{"compound": "VAgCs₂S₄", "space_group": "Fddd", "system": "at the r2SCAN+rVV10 geometry", "method": "G0W0 from HSE06", "computed Eg^dir [eV]": 3.21}
{"compound": "NaCl-type YbS", "experiment": "volume 22.87 Å³/atom (diffraction)", "method": "MS2", "V/N [Å³/atom]": 20.9}